First-principles data

Q: What does r2SCAN give for Ag₂Cu₂O₃ [I4₁/amd]?
A: The volume is 13.2 Å³/atom.
In experiments on it, the volume is 13.22 Å³/atom (diffraction).

Q: What does r2SCAN give for the (100) face of DyRhSb [Pnma]?
A: The work function is 2.59 eV.

Task: estimate the HSE06 result for AgMoO₂(PO₄) [P2₁/c].
Answer: calculated band gap 3.36 eV

Q: What does r2SCAN give for the (10-10) face of Y₃Zr₂Sb₃ [P6₃/mcm]?
A: The adsorption energy of O by r2SCAN is -3.017 eV.